DFT results

TiTaRu₂ [P4/mmm, No. 123], -0.5% uniaxial strain along [001]
functional: PBEsol
length of lattice vector a: 3.080 Å
c lattice constant: 6.223 Å
crystallographic density D_x: 12.12 g/cm³
average nearest-neighbor distance: 2.661 Å
shortest Ti–neighbor distance in the first coordination shell: 2.644 Å
longest Ti bond length in the first coordination shell: 2.644 Å

CoCu [Pmm2, No. 25], +1.5% biaxial strain in the (001) plane
functional: MEAM (force field)
volume: 11.8 Å^3/atom

AgInW₂O₈ [P2/c, No. 13]
functional: PBEsol
volume: 12.4 Å^3/atom
experiment: volume 12.95 Å³/atom (diffraction)

rock-salt ScN [Fm-3m], +2.25% shear strain between [110] and [001]
functional: PET-OMat-S (machine-learned potential)
min. optical phonon freq. at Γ (imag. as negative): 273.2 cm-1

In2NAs [Pmn21], +3.6% biaxial strain in the (001) plane, other dimensions held
functional: PW91
remark: doubtful
strain energy: 26.54 meV per atom

AlGa₂N₃ [P3m1, No. 156]
functional: PBE
E_form: -0.74 eV per atom

Hf₃CN₂ [C2/m, No. 12]
functional: SCAN
remark: doubtful: it includes the strain energy of another functional's geometry
energy relative to the C2/m ordering with 44% unlike pairs: -5.046 meV per atom

CuMnO₂ [P1̄, No. 2], at 4.5 GPa
functional: r2SCAN+rVV10
m_h* (harmonic average over directions): 2.062 m_e
maximum spin magnetic moment on a single atom: 3.685 μ_B
experiment: CuMnO2 (triclinic, magnetically ordered, P-1) at ambient pressure: ordered moment 3.05 μB (powder, for Mn, earlier neutron diffraction)